DFT results

- BaCu2Te2 (Pnma, orthorhombic): HSE06+D3 E_form -0.96 eV/atom
- Nd7Se8(100) (Fm-3m, cubic): r2SCAN+rVV10 surface energy per unit area 0.69 J/m2
- Li4Ba3As4 (Immm, orthorhombic): r2SCAN+rVV10 shear modulus 29 GPa, Young modulus 70 GPa
- AgH2As3O9 (P-1): HSE06 theoretical VBM–CBM gap 2.71 eV
- GaIr2O6 (P-421m): r2SCAN max. atomic moment 0.30 μB, saturation magnetisation μ_0M_s 0.00 T, absolute DOS spin polarization at EF 0.00 %, magnetic energy difference ΔE = E_other − EFM (lowest-energy other order) -5 meV per magnetic atom
- 2H delafossite YCuO2(10-10): the study of adsorption in HSE06 (starting from r2SCAN's structures) HSE06-calculated hydrogen adsorption energy ΔE_H 0.96 eV
- In2GaSb3 (I-4m2, tetragonal): r2SCAN+rVV10 net magnetization 0.00 μB per atom
- bismuth oxyselenide (I4/mmm, tetragonal): r2SCAN calculated density 9.43 g/cm3, energy above the convex hull of competing phases -49 meV atom⁻¹, E_coh 3.60 eV/atom
- Mo3Si4 (I4/mmm, tetragonal), interstitial Cl atom: r2SCAN effective volume of one added chlorine atom 22.8 Å³, net spin moment change of the simulation cell after inserting one chlorine atom 0.00 μB
- K2Sr3Br8 (C2, monoclinic): r2SCAN calculated density 3.26 g/cm3, energy above the convex hull of competing phases 36 meV atom⁻¹, E_coh 3.63 eV/atom
- Ca2Hf3O8 (C2/m, monoclinic), interstitial Fe atom: r2SCAN, against HSE06's band edges donor level below the CBM 1.00 eV, acceptor level position above Ev 5.28 eV, deepest defect transition level, from the nearer of the VBM and CBM 2.02 eV
- KSnSb (P63mc, hexagonal): r2SCAN+rVV10 flatness of the equilibrium crystal shape 1.085, mean specific surface energy of the Wulff polyhedron 0.51 J/m2
- AgSc7B24O48 (C2, monoclinic): PBE0 (remark: the magnetic order is undecided) net magnetization 0.03 μB per atom
- CuZn7Sn8As16 (I-4), (102) surface: r2SCAN surface energy per unit area 0.77 J/m2
- rhombohedral mercury(0001): r2SCAN+rVV10 surface energy per unit area 0.63 J/m2
- TaRh7(111) (Fm-3m, cubic): r2SCAN surface energy per unit area 2.29 J/m2
- 1T'-TaTe2 (C2/m), (20-1) surface: vdW-DF3-opt2 work function Φ 4.99 eV
- Ge2Te3 (P-3): HSE06 theoretical smallest valence-to-conduction band separation at the same k-point 1.68 eV
- InO (I4/mmm): r2SCAN E_form -1.55 eV/atom
- BaSr4Au2O8 (I4/mmm, tetragonal), temperature: 300, carriers: electrons, doping: 19: r2SCAN μe (AMSET, 300 K, second-best axis) 30 cm²/(V s), fraction of electron scattering due to polar phonons in the pure crystal at 300 K 100 %, electron POP scattering rate at 300 K (undoped crystal) 128.4 per ps, μe (n = 10¹⁹ cm⁻³, 300 K, AMSET) 38 cm²/(V s), n-type electrical conductivity from AMSET at a carrier density of 10¹⁹ cm⁻³ and T = 300 K 60 S/cm, AMSET-calculated best-axis power factor (PF) at 300 K, maximized over electron concentration 5.6 μW/(cm K²)
- HoAuSeS (P3m1, trigonal): r2SCAN+rVV10 V/N 23.8 Å^3/atom
- LaNiCuSi2 (I-4m2, tetragonal): r2SCAN bulk modulus 122 GPa
- germanium ditelluride(02-21) (P-3m1, trigonal): r2SCAN+rVV10 surface energy per unit area 0.29 J/m2
- Fe3Co3Ga2 (Pmmm, orthorhombic): r2SCAN shear modulus 84 GPa, Young modulus 218 GPa
- Hf2TiN (Immm, orthorhombic): r2SCAN+rVV10 calculated density 10.81 g/cm3, energy above the convex hull of competing phases 59 meV atom⁻¹, E_coh 6.87 eV/atom, DOS at the Fermi level 0.44 per eV per atom
- Hf3Be2B4 (C2/m, monoclinic): r2SCAN theoretical VBM–CBM gap 0.00 eV
- Nd2MgSe4 (Fd-3m, cubic), interstitial H atom: r2SCAN+rVV10, against HSE06's band edges (remark: 4f levels left out) deepest defect transition level, from the nearer of the VBM and CBM 0.63 eV, donor level below the CBM 0.63 eV, acceptor level position above Ev 1.20 eV, H⁺ interstitial formation energy at the valence band edge 0.22 eV
- ordered Cd0.2Zn0.8Te (I-4, tetragonal), start: r²SCAN: GW (G0W0 from r2SCAN) theoretical VBM–CBM gap 2.28 eV
- SbAsSe3 (Pnma): r2SCAN+D4 E_form -0.20 eV/atom
- KMgBi (P4/nmm, tetragonal): r2SCAN theoretical VBM–CBM gap 0.96 eV [experiment: band gap 0.02 eV (single crystal, 5.2 K, scanning tunnelling spectroscopy)]
- Fe6CoSi (P4/mmm), (312) surface: r2SCAN work function Φ 4.11 eV
- Sc2SiSe (R-3m, rhombohedral), neutral vacancy on the Se sublattice, selenium chemical potential at its upper limit: r2SCAN+rVV10 ΔEf 4.69 eV